RuIr<sub>2</sub>Co<sub>3</sub> (P3m1)
functional: PBE
average volume per atom: 13 Å^3/atom

ordered Zr<sub>0.75</sub>Hf<sub>0.25</sub>O<sub>2</sub> (C2/c)
functional: SevenNet-l3i5 (machine-learned potential)
average volume per atom: 12 Å^3/atom

VHfTaC3 (P3m1)
functional: PET-OMAD-S (machine-learned potential)
average volume per atom: 11 Å^3/atom

Te (C2/m)
functional: MACE-MPA-0 (machine-learned potential)
remark: doubtful: it relaxed to a cell whose proportions differ from the given one's by over 8%
average volume per atom: 33 Å^3/atom
measured: Te (P3121): volume 33.94 Å³/atom (diffraction)

ZrSSe (P3m1)
functional: MACE-MPA-0+D3(BJ) (machine-learned potential)
average volume per atom: 23 Å^3/atom

Hf<sub>2</sub>ZrNbO<sub>8</sub> (Pmm2)
functional: PET-OMAD-S (machine-learned potential)
average volume per atom: 11 Å^3/atom

cubic BaZrO<sub>3</sub>, starting from the P4mm structure
functional: PBE
average volume per atom: 15 Å^3/atom
measured: volume 14.73 Å³/atom (diffraction)

In<sub>2</sub>GaAlS<sub>6</sub> (Cm)
functional: PBEsol
average volume per atom: 21 Å^3/atom

ordered In<sub>0.5</sub>Ga<sub>0.5</sub>As (P3m1)
functional: PBE
average volume per atom: 27 Å^3/atom

Fe<sub>2</sub>PtPd (P4/mmm)
functional: SevenNet-0 (machine-learned potential)
average volume per atom: 14 Å^3/atom

Ruddlesden-Popper Sr<sub>2</sub>SnO<sub>4</sub> (I4/mmm), -2% equibiaxial strain in (001)
functional: rigid-ion Morse (force field)
average volume per atom: 15 Å^3/atom

NiAs-type NiBi, -1% strain applied along the [0001] axis
functional: r2SCAN
average volume per atom: 19 Å^3/atom

C<sub>3</sub>Si (P3m1)
functional: rVV10
average volume per atom: 8 Å^3/atom

zincblende GaAs (F-43m), -2% strain applied along the [001] axis
functional: MACE-MPA-0 (machine-learned potential)
average volume per atom: 24 Å^3/atom
measured: unstrained GaAs (F-43m): volume 22.59 Å³/atom (diffraction)

ordered Si<sub>0.875</sub>Ge<sub>0.125</sub> (P-43m)
functional: PET-OMat-S (machine-learned potential)
average volume per atom: 21 Å^3/atom

BaIrAgIn2 (I4mm), +0.5% uniaxial strain along [110]
functional: PBEsol
average volume per atom: 24 Å^3/atom

cubic perovskite BaTiO<sub>3</sub>, +1.5% strain applied along the [110] axis
functional: PET-OMAD-S+D3(BJ) (machine-learned potential)
average volume per atom: 12 Å^3/atom
measured: unstrained BaTiO3 (Pm-3m): volume 12.86 Å³/atom (diffraction)

Mg2Pb (Fm-3m), -1.5% biaxial strain in the (001) plane
functional: PBEsol
average volume per atom: 27 Å^3/atom
measured: unstrained Mg2Pb (Fm-3m): volume 26.38 Å³/atom (293 K, diffraction)

Li<sub>2</sub>BiNbO<sub>6</sub> (R-3)
functional: SevenNet-0 (machine-learned potential)
average volume per atom: 12 Å^3/atom

Zn<sub>5</sub>S<sub>2</sub>Se<sub>2</sub>Te (I-4m2)
functional: PET-MAD-S 1.6 (machine-learned potential)
average volume per atom: 22 Å^3/atom

Ga2InAl2N5 (R3m)
functional: PBE
average volume per atom: 10 Å^3/atom

ordered Ga<sub>2</sub>Se<sub>1.5</sub>Te<sub>1.5</sub> (P2/m)
functional: LDA
average volume per atom: 24 Å^3/atom

Fe<sub>3</sub>Co<sub>4</sub>Ni<sub>2</sub>Si<sub>3</sub> (P-3m1)
functional: MACE-MPA-0 (machine-learned potential)
average volume per atom: 11 Å^3/atom

Cd5Hg3S7Se (R3m), +3% uniaxial strain along [0001]
functional: PET-OMat-S (machine-learned potential)
average volume per atom: 27 Å^3/atom